Simulation summary

When Tl4CdI6 (P4/mnc) is measured, the volume is 37.16 Å³/atom (293 K, diffraction). Calculations on Tl4CdI6 (P4/mnc) with DFT (PBE) yield a volume of 40.6 Å³ per atom.
In the lab, FeSi (P213) shows an electronic permittivity of 200 (cubic B20, single crystal, FTIR reflectivity). Calculations on ε-FeSi (P213) with r²SCAN+D3 yield an electronic permittivity of 31.8.
Experiment gives Zr3Al (Pm-3m) a = 4.392 Å (diffraction). Calculations on L12 Zr₃Al with r²SCAN0 yield a lattice constant a of 4.368 Å.
With LC-ωPBE, we obtain for kesterite copper zinc tin sulphide (r2SCAN-optimized structure) a calculated band gap of 6.05 eV.
With HISS, we obtain for half-Heusler YNiSb (r2SCAN-optimized structure) a calculated least direct gap of 1.58 eV.
Experimentally, Ba2YInSe5 (Cmc21) has a = 4.252, b = 18.74, c = 13.271 Å (153 K, diffraction, on the paper's own axes). With r2SCAN meta-GGA, we obtain for orthorhombic barium yttrium indium selenide (Ba₂YInSe₅) (Cmc2₁, orthorhombic) a lattice constant a of 4.286 Å, a lattice constant b of 19.016 Å and a lattice constant c of 13.435 Å.
Experiment gives RbI (Fm-3m) a = 7.34 Å. With MS2, we obtain for rock-salt RbI (Fm-3m) a lattice constant a of 7.377 Å.
With revPBE+D3, we obtain for defect chalcopyrite zinc indium telluride a volume of 32.3 Å³ per atom.
Calculations on USi2 (I41/amd) with r²SCAN+rVV10 yield a magnetic moment of 0.80 μB per atom.
In experiments on BaCuSF (P4/nmm), the band gap is 3.2 eV (P4/nmm, 298 K, bulk, undoped). Calculations on tetragonal barium copper sulfide fluoride (P4/nmm, tetragonal) (r2SCAN-optimized structure) with r²SCANh yield a calculated band gap of 2.58 eV.
When MnNi (P4/mmm) is measured, the volume is 11.89 Å³/atom (diffraction). With HSEsol, we obtain for tetragonal MnNi intermetallic (P4/mmm, tetragonal) a volume of 12.5 Å³ per atom.
With PBE0, we obtain for B33 HfPt a lattice constant a of 3.333 Å, a lattice constant b of 10.379 Å and a lattice constant c of 4.312 Å.
With revPBE+D3, we obtain for SeCl4 (C2/c) a lattice constant a of 16.352 Å, a lattice constant b of 10.095 Å, a lattice constant c of 14.645 Å and a cell angle β of 116.70 degrees.
In experiments on PrScO3 (Pnma), a = 5.78, b = 8.025, c = 5.608 Å (diffraction, on the paper's own axes). With HSEsol, we obtain for perovskite praseodymium scandium oxide a lattice constant a of 5.759 Å, a lattice constant b of 7.972 Å and a lattice constant c of 5.567 Å.
In experiments on AlO(OH) (Pnma), a = 9.421, b = 2.845, c = 4.401 Å (diffraction, on the paper's own axes). With AM05, we obtain for diaspore (aluminium oxide hydroxide) a lattice constant a of 9.429 Å, a lattice constant b of 2.849 Å and a lattice constant c of 4.377 Å.
With r2SCAN meta-GGA, we obtain for BiMg2VO6 (Pnma) a lattice constant a of 12.247 Å, a lattice constant b of 5.451 Å and a lattice constant c of 7.909 Å.
When Cu2CdGeS4 (Pmn21) is measured, a = 7.692, b = 6.555, c = 6.299 Å (diffraction, on the paper's own axes). With optB86b-vdW, we obtain for wurtzite-stannite Cu2CdGeS4 (Pmn21) a lattice constant a of 7.712 Å, a lattice constant b of 6.550 Å and a lattice constant c of 6.311 Å.
As measured, WB4 (hexagonal hP10, P63/mmc) has a bulk modulus of 262.5 GPa (single crystal, 295 K, single-crystal X-ray diffraction under pressure to 54 GPa). With SCAN, we obtain for hexagonal tungsten tetraboride (P6₃/mmc, hexagonal) a bulk modulus of 310 GPa.
In experiments on Ti2CS (P63/mmc), the volume is 12.49 Å³/atom (diffraction). With RPBE, we obtain for Ti2CS (P63/mmc) a volume of 12.8 Å³ per atom.
As measured, MnB (Pnma) has a formation enthalpy of -75.3 kJ/mol (orthorhombic, 298.15 K). With PET-OMat (a learned potential that was trained on PBE), at its own relaxed structure and not DFT's, we obtain for FeB-type MnB (Pnma) a formation energy of -0.49 eV per atom.
As measured, YbAgGe (P-62m) has a = 7.05, c = 4.14 Å (hexagonal ZrNiAl-type, 300 K, diffraction). Calculations on hexagonal ytterbium silver germanide (YbAgGe) (P6̄2m, hexagonal) with HSEsol yield a lattice constant a of 6.995 Å and a lattice constant c of 4.380 Å.
When Sr2Nb2O7 (Cmc21) is measured, the volume is 13.58 Å³/atom (diffraction). Calculations on layered perovskite strontium pyroniobate (Cmc2₁, orthorhombic) with HSE06+D3 yield a volume of 13.4 Å³ per atom.
When Cd2GeO4 (Pnma) is measured, the optical gap is 3.15 eV (taken as an indirect transition, at an unstated temperature, from photoelectrolysis spectra). With G0W0 from r²SCAN, we obtain for olivine cadmium orthogermanate (r2SCAN-optimized structure) a calculated band gap of 3.25 eV.
Experimentally, RbSn2Br5 (I4/mcm) has an optical gap of 3.2 eV (powder, optical spectroscopy). Calculations on RbSn2Br5 (I4/mcm) with PBE0 yield a calculated band gap of 3.82 eV.